formula & space group & case & method & remark & result & expt. \\
\hline
SeOF$_2$ & Pca2$_1$ & pressurized to 4 GPa & r²SCAN+D3(BJ) & - & volume per atom 13.5 Å³ per atom & SeOF2 (Pca21) at ambient pressure: volume = 16.44 Å³/atom (diffraction) \\
InPdO$_2$ & P6$_3$/mmc & - & PBEsol & - & ΔE$_f$ -0.97 eV per atom & - \\
Ga$_3$AlIn$_3$SbAs$_6$ & Cm & - & r2SCAN & - & average distance between Ga and its 4 nearest neighbours 2.503 Å; average distance between Al and its 4 nearest neighbours 2.482 Å & - \\
Mn7Al2 & P-3m1 & - & r2SCAN & doubtful & DOS within ~0.2 eV of E$_F$ 0.658 states/eV per atom; spin polarization near the Fermi level 9.18 %; maximum local spin moment 3.668 μB & - \\
Y$_2$O$_2$ClBr & P4mm & - & PBEsol & doubtful & unit-cell parameter c 7.553 Å & - \\
SbOCl2Br & C2/m & - & r2SCAN & - & orientationally averaged effective hole mass (harmonic average) 2.058 m0 & - \\
Cu$_4$YMg$_3$ & P4/mmm & - & HSE06 & - & DOS within ~0.2 eV of E$_F$ 0.389 states/eV per atom & - \\
FeCuI$_4$ & I-4 & - & r2SCAN & not the ground state & crystal density 4.652 g cm⁻³; average nearest-neighbor distance 2.573 Å; lattice parameter along the a axis 6.244 Å; unit-cell parameter c 11.48 Å; mean Cu-site bond distance (CN = 4) 2.598 Å & - \\